Calculated properties

r2SCAN+rVV10 gives the (110) surface of SrSn2Te3 (space group Pmc21) (4.0 Å film) a computed E$_{gap}$ of 1.5 eV. SG4 gives a (110) slab of NiAu$_{2}$Zn (space group P4mm, tetragonal) (d$_{slab}$ = 6.0 Å) a computed E$_{gap}$ of 0.0 eV. LDA gives K$_{2}$TaNbO$_{6}$ (space group Imm2, orthorhombic) a computed E$_{gap}$ of 2.1 eV. Experimentally, KTa0.5Nb0.5O3 (alloy) has a band gap of 3.6 eV. SOGGA gives LaAu$_{2}$In$_{2}$ (space group I4/mmm, tetragonal) a computed E$_{gap}$ of 0.0 eV. HISS gives Zr$_{2}$TiS$_{6}$ (space group C2/m, monoclinic) a computed E$_{gap}$ of 1.8 eV. HSE06 predicts that a (100) slab of AgSO$_{4}$ (space group I$\bar{4}$, tetragonal) (d$_{slab}$ = 5.9 Å) has a computed E$_{gap}$ of 0.0 eV. r2SCAN+SOC gives a (100) slab of SrMgTiPt$_{2}$ (space group I$\bar{4}$m2, tetragonal) (d$_{slab}$ = 6.4 Å) a computed E$_{gap}$ of 0.0 eV. r2SCAN+rVV10 predicts that the (11-20) surface of Cd3S2Te (space group P3m1) (8.5 Å film) has a computed E$_{gap}$ of 1.8 eV. HISS gives La$_{3}$Ga$_{2}$Ge$_{4}$ (space group C2/m, monoclinic) a computed E$_{gap}$ of 0.0 eV. HSE06+D3 gives a sheet of KPb2C2O6F (space group P63/mmc) (2 layers) a computed E$_{gap}$ of 4.4 eV. When bulk KPb2C2O6F (P63/mmc) is measured, the band gap is 3.9 eV (UV-vis absorption edge). HSE06 predicts that a (100) slab of Sn$_{3}$Ge$_{5}$C$_{2}$ (space group Imm2, orthorhombic) (d$_{slab}$ = 7.7 Å) has a computed E$_{gap}$ of 0.0 eV. HSE06+D3(BJ) gives InAlTe$_{2}$S (space group Cm, monoclinic) a computed E$_{gap}$ of 1.1 eV. HISS gives a (001) slab of GdS$_{2}$ (space group P2$_{1}$/c, monoclinic) (d$_{slab}$ = 7.8 Å) a computed E$_{gap}$ of 3.0 eV. HSE03 gives LaNb$_{2}$Al$_{4}$ (space group I4/mmm, tetragonal) a computed E$_{gap}$ of 0.0 eV. HSE06 gives a (001) slab of K$_{2}$SnBr$_{4}$ (space group C2/m, monoclinic) (d$_{slab}$ = 15.7 Å) a computed E$_{gap}$ of 3.2 eV. r2SCAN predicts that a (11$\bar{2}$0) slab of KCuSe (space group P6$_{3}$/mmc, hexagonal) (d$_{slab}$ = 4.1 Å) has a computed E$_{gap}$ of 2.1 eV. HSE06 predicts that a (10$\bar{1}$0) slab of NbIrIn (space group P$\bar{6}$2m, hexagonal) (d$_{slab}$ = 20.0 Å) has a computed E$_{gap}$ of 0.0 eV. PBEsol predicts that Mg$_{4}$PtSi$_{2}$ (space group R$\bar{3}$m, rhombohedral) has a computed E$_{gap}$ of 0.0 eV. HSE06 predicts that a (10$\bar{1}$0) slab of Rh$_{3}$Cu (space group R$\bar{3}$m, rhombohedral) (d$_{slab}$ = 7.7 Å) has a computed E$_{gap}$ of 0.0 eV. HSE06 predicts that a (110) slab of MoCr (space group Pm$\bar{3}$m, cubic) (d$_{slab}$ = 8.4 Å) has a computed E$_{gap}$ of 0.0 eV. HSE06 gives Ca$_{2}$ScCuO$_{6}$ (space group Fm$\bar{3}$m, cubic) (remark: doubtful) a computed E$_{gap}$ of 0.9 eV. HSE06+D3(BJ) predicts that W3Se5S (space group Cm) has a computed E$_{gap}$ of 1.5 eV. PBEsol gives the (11-20) surface of Y4PdCu2Zn (space group R-3m) (7.3 Å film) a computed E$_{gap}$ of 0.0 eV. r2SCAN gives BaPdAg$_{2}$In$_{4}$ (space group R$\bar{3}$m, rhombohedral) a computed E$_{gap}$ of 0.0 eV. r2SCAN+D3(BJ)-ATM predicts that a two-dimensional crystal of ZrS$_{2}$I$_{2}$ (space group P$\bar{1}$, triclinic) (2-layer stack) has a computed E$_{gap}$ of 1.6 eV. HSEsol gives HfSe$_{3}$ (space group P2$_{1}$/m, monoclinic) a computed E$_{gap}$ of 1.0 eV. Experimentally, HfSe3 (P21/m) has an optical gap of 1.02 eV (ZrSe3 type, diffuse reflectance spectroscopy). rev-vdW-DF2 gives the (10-11) surface of Sr4HgPb2 (space group R-3m) (9.6 Å film) a computed E$_{gap}$ of 0.0 eV. HSE06 gives Ca2Ni (space group Pnma) a computed E$_{gap}$ of 0.0 eV. PBEsol predicts that a (001) slab of CuZn$_{2}$P$_{2}$O$_{8}$ (space group P$\bar{1}$, triclinic) (d$_{slab}$ = 12.3 Å) has a computed E$_{gap}$ of 0.8 eV. r2SCAN gives La$_{2}$AuSi$_{2}$ (space group C2/m, monoclinic) a computed E$_{gap}$ of 0.0 eV. PBEsol+D3(BJ) predicts that a sheet of BSe (space group R3m) (1 layer) has a computed E$_{gap}$ of 2.8 eV. HSE06 predicts that the (100) surface of Na2CdSiSe4 (space group I-4) (6.7 Å film) has a computed E$_{gap}$ of 2.9 eV.